When Al6P5As in Cm is calculated with HSEsol, the calculated Eg (direct) is 2.499 eV. When rhombohedral Al4NP3 in R3m, rhombohedral is calculated with GFN1-xTB (tight binding) (remark: without LO-TO splitting), the ω_max(Γ) is 514 cm^-1. When hexagonal ReMoS4 in P-6m2, hexagonal is calculated with PBE+D3(BJ), the a-axis length is 3.139 Å, the c-axis lattice parameter is 11.92 Å, the mass density is 6.698 g/cm³, the mean nearest-neighbor separation is 2.398 Å, the shortest S nearest-neighbour distance is 2.396 Å and the maximum distance from S to its first-shell neighbors is 2.399 Å. We ran PBE+D3 on ZnO (under uniaxial strain of -0.75% in the [11-20] direction) (remark: without LO-TO splitting) and found that its ω_max(Γ) is 528 cm^-1. In experiments on ZnO (P63mc), the highest zone-centre phonon is 552 cm⁻¹ (the silent B1 mode, at 10 K, by inelastic neutron scattering, on a single crystal). When orthorhombic ZnMgO2 in Pmn2_1, orthorhombic (-2.4% [001] uniaxial strain, lateral dimensions fixed) is calculated with PET-MAD-S 1.6 (machine-learned potential) (remark: without LO-TO splitting), the ω_max(Γ) is 646 cm^-1. When Cu3Au-type InPt3 is calculated with PBE (remark: without LO-TO splitting), the ω_max(Γ) is 174 cm^-1. We ran PBEsol on monoclinic AlGaIn4As6 in Cm, monoclinic and found that its average As-site bond length (4 nearest neighbors) is 2.578 Å. We ran MACE-MPA-0 (machine-learned potential) on hexagonal GaRu2 in P6_3/mmc, hexagonal and found that its Hill shear modulus is 40.80 GPa, its E_VRH is 116.3 GPa, its single-crystal elastic constant C11 is 335.9 GPa, its single-crystal elastic constant C12 is 263.9 GPa, its single-crystal elastic constant C13 is 178.0 GPa and its single-crystal elastic constant C33 is 403.9 GPa. We ran PBEsol on orthorhombic ScLaS3 in Pnma, orthorhombic (biaxially strained by -2.25% in the (010) plane, cell otherwise fixed) and found that its mean nearest-neighbor separation is 2.557 Å, its shortest La nearest-neighbour distance is 2.807 Å and its maximum distance from La to its first-shell neighbors is 3.260 Å. When wurtzite BeO in P63mc is calculated with MACE-MPA-0 (machine-learned potential), the formation energy from the elements is -2.88 eV/atom. In the lab, BeO (P63mc) shows a formation enthalpy of -3.17 eV/atom (298 K). We ran PET-OMAD-S (machine-learned potential) on hexagonal NbP in P-6m2, hexagonal and found that its cell volume per atom is 15.5 Å^3/atom. When cubic Ti2MgSrO6 in Fm-3m, cubic is calculated with MACE-MPA-0 (machine-learned potential), the formation energy from the elements is -2.97 eV/atom. We ran PET-OMat-S (machine-learned potential) on monoclinic Zr4Hf3N7 in C2/m, monoclinic (biaxially strained by +3% in the (100) plane, cell otherwise fixed) and found that its E_strained − E_unstrained is 35.11 meV per atom and its average in-plane stress (tensile positive) is 14.85 GPa. We ran optB88-vdW on orthorhombic GeSi11 in Pmm2, orthorhombic and found that its mh* (harmonic average over directions) is 0.221 mₑ, its Hill shear modulus is 63.66 GPa, its E_VRH is 153.1 GPa, its Poisson's ratio from the Hill-averaged bulk and shear moduli is 0.202 and its Vickers hardness predicted by an empirical model is 9.613 GPa. When orthorhombic Fe4RuPd in Cmme, orthorhombic is calculated with r²SCAN, the net magnetic moment μ is 2.12 μ_B/atom. When a freestanding sheet of GaLiSSe is calculated with HSE06 (remark: doubtful: this k-mesh is coarse for a metal), the electron work function is 6.53 eV. When trigonal Ga2InSc3N6 in P3m1, trigonal (biaxially strained by -2.4% in the (0001) plane) is calculated with PBEsol, the average in-plane stress (tensile positive) is -12.82 GPa. When Be2AlN2Cl in P-6m2 is calculated with PBE, the lowest zone-centre optic mode frequency (negative when imaginary) is -132.7 cm^-1, the direction-averaged optical dielectric constant is 5.106, the orientationally averaged refractive index in the long-wavelength limit is 2.260 and the optical birefringence (extraordinary minus ordinary) is 0.105. We ran PBE0@PBE on rhombohedral Al5BN6 in R3, rhombohedral and found that its calculated Eg (direct) is 6.439 eV. We ran PET-OMAD-S (machine-learned potential) on tetragonal SnZnPbSe4 in I-4, tetragonal (under uniaxial strain of -2% in the [001] direction) and found that its E_strained − E_unstrained is 0.811 meV per atom and its σ (uniaxial, tension positive) is -0.298 GPa. We ran PBEsol on cubic ZrSrO3 in Pm-3m, cubic (at the lattice parameters of SrTiO3) and found that its mean nearest-neighbor separation is 2.111 Å and its average Zr-site bond length (6 nearest neighbors) is 1.949 Å. We ran PBE+U on Y2CoGe2O8 in P1 and found that its largest local magnetic moment (spin contribution) is 2.690 μB. We ran r²SCAN on SnGe4Si in P3m1 and found that its formation energy from the elements is 0.07 eV/atom. We ran optB88-vdW on hexagonal AuMg3 in P6_3/mmc, hexagonal and found that its cell volume per atom is 20.6 Å^3/atom. Measurements on it find a volume of 19.72 Å³/atom (diffraction). We ran EAM (force field) on Mo2Co in Fm-3m (at 10 GPa) and found that its cell volume per atom is 16.1 Å^3/atom. When tetragonal Ni9PtPdMn in P4mm, tetragonal is calculated with MACE-MPA-0 (machine-learned potential), the single-crystal elastic constant C44 is 121.6 GPa, the Poisson's ratio from the Hill-averaged bulk and shear moduli is 0.298, the polycrystalline longitudinal elastic wave velocity vl is 5.547 km/s, the polycrystalline transverse sound velocity is 2.976 km/s and the Debye characteristic temperature from elastic data is 432.9 K. When tetragonal AlLaSe3 in I-4m2, tetragonal is calculated with PBE, the formation energy from the elements is -1.30 eV/atom. When wurtzite ZnSe in P6_3mc, hexagonal is calculated with HSE06@PBE, the calculated energy gap is 2.18 eV. As measured, it has a band gap of 2.8 eV (wurtzite). We ran r²SCAN on cubic Ru2TaTi in Fm-3m, cubic (remark: without LO-TO splitting) and found that its ω_max(Γ) is 223 cm^-1. We ran LDA on hexagonal SnS in P6_3mc, hexagonal and found that its lowest zone-centre optic mode frequency (negative when imaginary) is 45.42 cm^-1. When rhombohedral Nb2LiNaO6 in R3, rhombohedral is calculated with RPBE, the mh* (harmonic average over directions) is 2.734 mₑ. We ran PBEsol on monoclinic WZrMoHfO8 in P2, monoclinic and found that its cell volume per atom is 13.3 Å^3/atom.